In experiments on unstrained CdS (cubic, F-43m), the band gap is 2.41 eV. At the DFT (r2SCAN) level, cubic CdS (#216) (+4.5% [110]/[001] shear strain) shows a theoretical lowest direct bandgap of 1.431 eV. Measurements on MgTe (P63mc) find a volume of 32.42 Å³/atom (diffraction). At the PET-OMat-S+D3(BJ) (machine-learned potential) level, B1 MgTe shows a V/N of 25.4 Å3/atom. At the mBEEF level, ordered Ba₀.₂₅Sr₀.₅Ca₀.₂₅Se (#10) (-1% uniaxial deformation along [100]) shows an energy relative to the unstrained structure of 0.667 meV/atom and a uniaxial stress (tension positive) of -0.642 GPa. Experiment gives unstrained Pt3Zr (Pm-3m) a volume of 15.88 Å³/atom (diffraction). According to DFT (r2SCAN), Cu3Au-type Pt₃Zr (-1.5% biaxial strain parallel to (001)) has a V/N of 16.0 Å3/atom. According to r2SCAN-L, CoNiCuAl2 (P3m1) (+1.5% shear strain between [0001] and [1-100]) has a theoretical band gap E_g of 0.00 eV. According to DFT (r2SCAN), CNZr₂ (#99) has an e-ph resistivity at 300 K (I ∥ ab) of 18.28 μΩ cm, a phonon-induced electrical resistivity in the c direction at 300 K of 17.97 μΩ cm, a total EPC strength λ of 0.548 and an average distance an electron travels between collisions at 300 K of 7.108 nm. At the DFT (r2SCAN) level, HfTiB4 (Immm) shows an electronic DOS in a window of about ±0.2 eV centered on the Fermi energy of 0.123 states/eV per atom, a Drude plasma energy ħω_p averaged over directions of 4.148 eV and a direction-averaged ρλ of 22.32 10⁻¹⁶ Ω m². At the DFT (LDA) level, TiMoSSe3 (P3m1) shows a V/N of 19.3 Å3/atom. According to DFT-PBEsol, Cu3Ag3Al2 (P-62m) has an electronic DOS in a window of about ±0.2 eV centered on the Fermi energy of 0.230 states/eV per atom, a shear modulus (VRH average) of 57.43 GPa, an isotropic Young's modulus in the Voigt–Reuss–Hill (VRH) scheme of 149.9 GPa, a C11 of 206.1 GPa, a C12 of 89.56 GPa and a C13 of 88.31 GPa. According to DFT (r2SCAN), Ag₃Se₂Te₄Tl₃ (#12) has a ΔH_f of -0.14 eV per atom. According to DFT (r2SCAN), Co₃Ge₂Sn (#191) has a lattice constant a of 5.121 angstrom, a c-axis length of 3.780 angstrom, a ρ_calc of 8.527 g/cm3 and a nearest-neighbor distance averaged over all atoms of 2.426 angstrom. At the DFT-PBEsol level, As₄Mg₅Sr (#164) shows a lowest optical-branch frequency at the BZ center (negative for an imaginary mode) of 63.36 cm-1. At the vdW-DF2 level, BCu₆Y₂ (#225) shows a theoretical band gap E_g of 0.00 eV. According to PET-OMAD-S (machine-learned potential), Au₂GaSr (#166) has a V/N of 23.0 Å3/atom. At the DFT (LDA) level, BiMgRb (#129) (under biaxial strain of -2.25% in the (110) plane, other dimensions fixed) shows a theoretical band gap E_g of 0.53 eV. At the DFT (r2SCAN) level, ordered Cd₀.₇₅Mg₀.₂₅Se₀.₂₅Te₀.₇₅ (#25) shows a ρ_calc of 5.151 g/cm3, a nearest-neighbor distance averaged over all atoms of 2.730 angstrom, a lattice constant a of 4.553 angstrom, a b-axis lattice constant of 9.099 angstrom, a c-axis length of 6.407 angstrom and a Mg-site bond length averaged over the 4 nearest neighbours of 2.783 angstrom.